MnHgC4N4S4 (I-4): calculated and measured properties

Lattice constant c: calculated: DFT (r2SCAN) 4.426 Å | measured: 4.254 Å (X-ray diffraction); 4.27 Å (X-ray diffraction)
Lattice constant a: calculated: DFT (r2SCAN) 11.35 Å | measured: 11.324 Å (X-ray diffraction)